First-principles data

Compound  Space group  Case  Functional  Remark  Result  measured
Na₂N₃I  P4/mbm, No. 127  -  DFT-PBEsol  -  isotropic shear modulus μ (Hill approximation) 7.67 GPa; aggregate Young's modulus Y (VRH) 20.89 GPa; single-crystal elastic constant C11 40.72 GPa; single-crystal elastic constant C12 39.89 GPa; single-crystal elastic constant C13 3.61 GPa  -
Ga₄SiO₈  C2/m, No. 12  +4.5% biaxial strain in the (001) plane, other dimensions held  DFT (r2SCAN)  -  E_strained − E_unstrained 54.66 meV/atom; mean in-plane stress σ_∥ (positive = tensile) 16.92 GPa  -
rock-salt BaO  Fm-3m  +1.2% biaxial strain in the (001) plane  DFT (r2SCAN)  -  E_strained − E_unstrained 2.647 meV/atom; mean in-plane stress σ_∥ (positive = tensile) 1.602 GPa  -
Cd₂Zn₂Se₃Te  C2, No. 5  -  PET-MAD-S 1.6 (machine-learned potential)  -  average volume per atom 27.0 Å³ per atom  -
Mo2Ag2Cu  I4mm  +1.6% uniaxial strain along [001]  HISS  -  theoretical electronic band gap 0.00 eV  -
Ti6Al2C  P4/mmm  -  DFT (r2SCAN)  -  average volume per atom 15.4 Å³ per atom  -
RbO₂Cl  Cmcm, No. 63  -  SevenNet-l3i5 (machine-learned potential)  doubtful: it relaxed to a cell whose proportions differ from the given one's by over 8%  heat of formation -0.71 eV/atom  -
SiGe  P6₃mc, No. 186  +0.5% biaxial strain in the (10-10) plane  DFT (LDA)  -  E_strained − E_unstrained 0.644 meV/atom; mean in-plane stress σ_∥ (positive = tensile) 0.991 GPa  -
LiTiRhSi  F4̄3m, No. 216  -  WC  -  theoretical electronic band gap 1.02 eV  -
InGa4N4Sb  Cm  -  hybrid DFT (HSE06)  -  DOS within ~0.4 eV of E_F 0.088 states/eV per atom  -
Li₃RhO₄  Cmmm, No. 65  +2% biaxial strain in the (010) plane  r2SCAN+D3(BJ)  -  highest spin moment of any atom 0.933 Bohr magnetons; E_strained − E_unstrained 4.015 meV/atom; mean in-plane stress σ_∥ (positive = tensile) 3.586 GPa  -
HfCo₂Ga  Fm3̄m, No. 225  -1% uniaxial strain along [111]  AM05  -  DOS within ~0.2 eV of E_F 0.539 states/eV per atom; average Fermi velocity 3.172 10⁵ m/s; DOS spin polarization near E_F 37.80 %; highest spin moment of any atom 0.511 Bohr magnetons; E_strained − E_unstrained 1.149 meV/atom; uniaxial stress (tension positive) -2.802 GPa  -
YCoSi  P4/nmm, No. 129  -  hybrid DFT (HSE06)  doubtful: it relaxed to a cell whose proportions differ from the given one's by over 8%  theoretical electronic band gap 0.00 eV  -
YLu₅Ru₄In₂  I4/mmm, No. 139  -  r2SCAN+SOC  -  average volume per atom 20.6 Å³ per atom  -
Cu₂ZnGeTe₄  I4̄2m, No. 121  -  PET-OMat-S (machine-learned potential)  -  isotropic average of the lattice thermal conductivity tensor at 300 K 7.424 W m⁻¹ K⁻¹; κ_L (⊥ c, 300 K) 7.800 W m⁻¹ K⁻¹; lattice thermal conductivity κ_L along c at 300 K 6.674 W m⁻¹ K⁻¹; average lattice thermal conductivity of the isotopically pure crystal at 300 K 7.592 W m⁻¹ K⁻¹  thermal conductivity = 3.8 W/(m K) (295 K, less the electrons' part, room-temperature lattice conductivity)
Ti₄PAsBiSb  P2/m, No. 10  +1.5% biaxial strain in the (001) plane  DFT (r2SCAN)  -  minimum optical phonon frequency ω_min at the Γ point (imaginary modes negative) 63.74 cm⁻¹  -